Calculated properties

r2SCAN+U predicts that KMn3O6 (potassium manganese oxide) [No. 15] has a V/N of 14.2 A^3/atom. r2SCAN+rVV10 gives BaB2Se4 [No. 66] a V/N of 24.3 A^3/atom. r2SCAN predicts that double perovskite OsYSr2O6 has a V/N of 13.8 A^3/atom. Measurements on Sr4Fe6O13 (Iba2) find a volume of 12.73 Å³/atom (diffraction). HSE06 predicts that Sr4Fe6O13 (strontium iron oxide) [No. 45] has a V/N of 12.7 A^3/atom.